Computed values

When ordered CdS0.5Te0.5 (P3m1, no. 156) is calculated with HSEsol, the computed E_g is 0.8 eV.

When the (001) surface plane of stolzite (lead tungstate) (film thickness 11.9 Å) is calculated with WC, the computed E_g (direct) is 2.998 eV. In experiments on bulk PbWO4 (I41/a), the optical gap is 4.3 eV (exciton peak from polarized reflectivity).

We ran PBE+D3(BJ) on the neutral V_{Se} defect (site 1 of 2) in 3R-indium monoselenide (28-atom supercell, Se-rich conditions) and found that its ΔE_f is 2.2 eV.

When ordered In0.5Ga0.5Se (P-3m1, no. 164) is calculated with PBE+D3(BJ), the lowest ω_opt(Γ) (< 0 if imaginary) is 12.13 cm^-1.